Computed values

Calculations on NbMo6 (R-3m, #166) with MACE-MPA-0 (machine-learned potential) yield a Voigt–Reuss–Hill shear modulus of 108.4 GPa, a VRH Young's modulus of 291.1 GPa, a c11 of 443.2 GPa, a c12 of 227.1 GPa, a c13 of 253.5 GPa and a c33 of 419.5 GPa. Calculations on ZrO2 (P42/nmc) with DFT-PBEsol (remark: doubtful: two programs disagree under PBEsol) yield a volume per atom of 11.1 Å3/atom. Experimentally, it has a volume of 11.16 Å³/atom (diffraction).